Calculated properties

Q: What does PET-OMat-S (machine-learned potential) give for Hf5SiN8 (R-3m) (remark: without LO-TO splitting)?
A: The maximum zone-center phonon frequency (no LO-TO splitting) is 818 cm⁻¹.

In experiments on KMgF3 (Pm-3m), the highest zone-centre phonon is 457 cm⁻¹ (at room temperature, by far-infrared reflectivity, on a single crystal).
Q: What does DFT-PBEsol give for perovskite KMgF3 (Pm-3m) (+3% biaxial strain in the (001) plane) (remark: without LO-TO splitting)?
A: The maximum zone-center phonon frequency (no LO-TO splitting) is 516 cm⁻¹.

In experiments on unstrained SnO2 (rutile, P42/mnm), the highest zone-centre phonon is 776 cm⁻¹ (B2g Raman).
Q: What does SCAN give for rutile SnO2 (+2% biaxial strain in the (001) plane) (remark: without LO-TO splitting)?
A: The maximum zone-center phonon frequency (no LO-TO splitting) is 745 cm⁻¹.

When Si0.75Ge0.25 (diamond-type random alloy, Fd-3m) is measured, the highest zone-centre phonon is 502 cm⁻¹ (film, 300 K, Raman scattering).
Task: estimate the GFN1-xTB (tight binding) result for GeSi3 (P2/m) (+1.6% biaxial strain in the (001) plane) (remark: without LO-TO splitting).
Answer: maximum zone-center phonon frequency (no LO-TO splitting) 431 cm⁻¹

Task: estimate the DFT-PBEsol result for wurtzite CdSe (+1.5% shear strain between [11-20] and [1-100]) (remark: without LO-TO splitting).
Answer: maximum zone-center phonon frequency (no LO-TO splitting) 190 cm⁻¹

Task: estimate the MACE-MPA-0 (machine-learned potential) result for Ru5Ga3 (Cmmm) (remark: without LO-TO splitting).
Answer: maximum zone-center phonon frequency (no LO-TO splitting) 214 cm⁻¹

Task: estimate the r2SCAN+rVV10 result for Sb2Se2Te (R-3m) (+1% biaxial strain in the (0001) plane) (remark: without LO-TO splitting).
Answer: maximum zone-center phonon frequency (no LO-TO splitting) 191 cm⁻¹

Q: What does PET-OMAD-S (machine-learned potential) give for KCu4In6 (P-6m2) (remark: without LO-TO splitting)?
A: The maximum zone-center phonon frequency (no LO-TO splitting) is 174 cm⁻¹.

In the lab, S (Fddd) shows a highest zone-centre phonon of 476.8 cm⁻¹ (vibrational spectroscopy below 20 K).
Task: estimate the PBE+D3 result for S (P3121) (remark: without LO-TO splitting).
Answer: maximum zone-center phonon frequency (no LO-TO splitting) 476 cm⁻¹

Q: What does DFT-PBE give for Al2GaNP2 (P3m1) (at 1.5 GPa) (remark: without LO-TO splitting)?
A: The maximum zone-center phonon frequency (no LO-TO splitting) is 677 cm⁻¹.

Task: estimate the DFT-PBEsol result for ZrBeSi (P63/mmc) (+0.75% biaxial strain in the (10-10) plane) (remark: without LO-TO splitting).
Answer: maximum zone-center phonon frequency (no LO-TO splitting) 675 cm⁻¹

Task: estimate the vdW-DF2 result for TaTe2 (R-3m) (remark: without LO-TO splitting).
Answer: maximum zone-center phonon frequency (no LO-TO splitting) 187 cm⁻¹